AuGaClBr<sub>3</sub> (No. 1) by PBEsol -> incompressibility 3 GPa
TiV<sub>3</sub>Co<sub>4</sub>Si<sub>4</sub> (titanium vanadium cobalt silicide) (No. 6) by r2SCAN -> average volume per atom 12.0 Å³/atom
intermetallic AgZn<sub>5</sub>Ga<sub>4</sub> (No. 166) by PBEsol -> elastic stiffness constant C<sub>33</sub> 159.0 GPa, elastic stiffness constant C<sub>44</sub> 43.15 GPa, Poisson's ratio ν<sub>H</sub> in the Hill approximation 0.332, longitudinal acoustic velocity (polycrystalline average) 3.943 km/s, polycrystalline transverse sound velocity 1.978 km/s, Debye temperature from elastic constants 263.4 K
intermetallic TiRhCoCu (No. 216) by r2SCAN -> net spin moment 0.15 μB/atom
intermetallic Au<sub>4</sub>Ga<sub>3</sub>Pb<sub>3</sub> (No. 156) by r2SCAN -> incompressibility 67 GPa
B1 InN by rev-vdW-DF2 -> theoretical bandgap 0.00 eV [expt.: InN (phase not stated): band gap = 0.7 eV (298 K, low doping, approximate)]
KTlIn<sub>2</sub>ICl<sub>3</sub> (No. 6) by PBEsol (remark: doubtful) -> orientationally averaged effective hole mass (harmonic average) 1.908 m_0
Ge<sub>2</sub>TiSiO<sub>8</sub> (No. 47) by PBEsol -> incompressibility 248 GPa
CoPt2Ni3Si6 (P4mm) by r2SCAN -> average volume per atom 12.5 Å³/atom
SrMoPO<sub>2</sub> (No. 123) by MS-B86bl -> near-Fermi-level density of states (DOS, window half-width ≈ 0.2 eV) 0.318 states/eV per atom
KLiCdS2 (C2/m) by SevenNet-0 (machine-learned potential) -> E<sub>form</sub> -1.05 eV/atom
ScPS4 (P-1) by MN15 -> theoretical minimum direct band gap 4.649 eV
YAg2Al2 (I4/mmm) by r2SCAN -> near-Fermi-level density of states (DOS, window half-width ≈ 0.2 eV) 0.468 states/eV per atom
ferrocene (C<sub>10</sub>H<sub>10</sub>Fe) (No. 14), P = 1 GPa by rVV10 -> theoretical bandgap 2.50 eV
C<sub>6</sub>H<sub>8</sub>O<sub>5</sub> (No. 13), P = 4 GPa by RS-DDH -> theoretical bandgap 4.84 eV
RaCrS<sub>2</sub> (radium chromium sulfide) (No. 129) by LDA -> orbital moment of the most magnetic element -0.018 μ_B, Poisson's ratio ν<sub>H</sub> in the Hill approximation 0.275, longitudinal acoustic velocity (polycrystalline average) 4.111 km/s, polycrystalline transverse sound velocity 2.290 km/s, Debye temperature from elastic constants 266.4 K
CsPbI<sub>2</sub>Br (No. 47) by optB88-vdW -> average volume per atom 46.5 Å³/atom [expt.: CsPbI2Br (P21/m): volume = 48.16 Å³/atom (295 K, diffraction)]
intermetallic Ta<sub>8</sub>Ru<sub>3</sub>Cu (No. 123) by r2SCAN -> calculated density 15.34 g/cc, mean nearest-neighbour distance 2.741 Å, length of lattice vector a 3.189 Å, cell length c 19.30 Å, Cu-site bond length averaged over the 8 nearest neighbours 2.695 Å
CS<sub>2</sub> (No. 60) by rMS-RPBEl -> theoretical bandgap 3.41 eV
NbPdSi (Pnma), +1.2% biaxial strain in the (010) plane by MS-B86bl -> near-Fermi-level density of states (DOS, window half-width ≈ 0.4 eV) 0.541 states/eV per atom
MoWCoNi<sub>2</sub>Si<sub>4</sub> (No. 5), P = 4 GPa by HSE06 -> near-Fermi-level density of states (DOS, window half-width ≈ 0.4 eV) 0.283 states/eV per atom
CoPtNiSi3 (Pmm2) by HSE06 -> near-Fermi-level density of states (DOS, window half-width ≈ 0.2 eV) 0.379 states/eV per atom
intermetallic CoNi<sub>5</sub> (No. 123), (001) biaxial strain, ε = +1% by r2SCAN-L -> net spin moment 0.81 μB/atom
YGeTaO<sub>6</sub> (No. 102) by SevenNet-0 (machine-learned potential) -> E<sub>form</sub> -2.64 eV/atom